formula	symmetry	case	functional	remark	result	measured
NiAs-type SnIr	-	-	optB88-vdW	-	V/N 19.9 Å³ per atom	volume 19.05 Å³/atom (diffraction)
magnesium zinc telluride (Mg3ZnTe4)	No. 215	-	r2SCAN	without LO-TO splitting	maximum zone-center phonon frequency (no LO-TO splitting) 275 1/cm	-
calcium zinc selenide (CaZn4Se5)	No. 119	-	PBEsol+D3(BJ)+U	-	me* 0.14 mₑ	-
magnesium zirconium nitride (MgZr3N)	No. 221	-	HSE06	-	average DOS within approximately ±0.2 eV of the Fermi level 0.363 states/eV per atom; modulus of rigidity (Hill average) 78.56 GPa; E_VRH 198.0 GPa; C11 238.8 GPa; C12 86.94 GPa; C44 80.35 GPa	-
Sn3Cd3Se5Te	No. 156	using the Cd3Zn3Se5Te cell parameters	r2SCAN	-	average DOS within approximately ±0.4 eV of the Fermi level 0.298 states/eV per atom	-
barium calcium hafnium oxide (Ba2Ca4HfO8)	No. 139	-	HSE06	-	frequency of the highest optical mode at Γ in the computed cell 604.0 1/cm	-
CuAl5 intermetallic	No. 47	-	PBEsol	-	bulk modulus K 94 GPa	-
cobalt nickel sulfide (CoNi3S4)	No. 215	-	PBEsol	-	bulk modulus K 61 GPa	-
YInO3	P63cm	-	r²SCAN+D3(BJ)-ATM	-	mean electronic dielectric constant ε∞ 4.053; direction-averaged n(0) 2.013; birefringence (ne − no) 0.028	-
Hf2GeC	No. 123	-	PBEsol	-	V/N 15.8 Å³ per atom	-
Cd4SSe3	No. 156	-	PET-OMAD-S (machine-learned potential)	-	ΔHf -0.58 eV per atom	-
sodium selenide (Na2Se)	No. 43	-	HSE06	without LO-TO splitting	maximum zone-center phonon frequency (no LO-TO splitting) 216 1/cm	-
Pd3Al intermetallic	No. 140	-	LDA+SOC	-	average DOS within approximately ±0.4 eV of the Fermi level 0.565 states/eV per atom	-
NaYO2	P63/mmc	+1% uniaxial strain along [11-20]	BLYP	-	calculated min. direct gap 3.928 eV	-
aluminum silicide (Al3Si)	No. 221	-	WC	doubtful	average DOS within approximately ±0.2 eV of the Fermi level 0.434 states/eV per atom; avg. Fermi velocity vF 9.981 10⁵ m/s	-
TaW3Mo4	Pmmm	on the lattice of TaV3Mo4	r2SCAN	-	electrical resistivity at 300 K 3.8 μΩ-cm	-
indium gallium phosphide (In2GaP3)	No. 119	biaxially strained by -2.25% in the (001) plane	r2SCAN	-	cell length a 3.968 angstrom; c 17.73 angstrom; mass per unit volume 4.669 g/cm3; average nearest-neighbor distance 2.450 angstrom; minimum first-shell distance around Ga 2.381 angstrom; maximum distance from Ga to its first-shell neighbors 2.381 angstrom	-
cesium lithium antimonide (CsLi2Sb)	No. 225	-	SevenNet-l3i5 (machine-learned potential)	without LO-TO splitting	maximum zone-center phonon frequency (no LO-TO splitting) 153 1/cm	-
hafnium antimonide (HfSb2)	No. 140	-	r2SCAN	-	average DOS within approximately ±0.2 eV of the Fermi level 0.213 states/eV per atom; direction-averaged ωp 1.521 eV; ab-plane unscreened plasma frequency 1.522 eV; ⟨ρλ⟩ (orientational average) 87.47 10⁻¹⁶ Ω m²; (ρλ)_ab 86.91 10⁻¹⁶ Ω m²	-
Mg2Cd2SSe3	P3m1	-	r²SCAN+D4	-	mean electronic dielectric constant ε∞ 5.000; direction-averaged n(0) 2.236	-
wurtz-stannite CdAg2SiS4	-	-	r2SCAN	-	ΔHf -0.60 eV per atom	-
Fr2CsHF2	C2/m	-	r²SCAN+D3(BJ)-ATM	doubtful: it includes the strain energy of another functional's geometry	formation energy referenced to the P-3m1 phases of Fr3HF2 and Cs3HF2 1.144 meV per atom	-
Mg2CaP2O8	No. 147	-	r²SCAN+D4	without LO-TO splitting	maximum zone-center phonon frequency (no LO-TO splitting) 1203 1/cm	-
WRu2Ni intermetallic	No. 123	uniaxial [001] strain of -1%	r2SCAN	-	V/N 13.3 Å³ per atom	-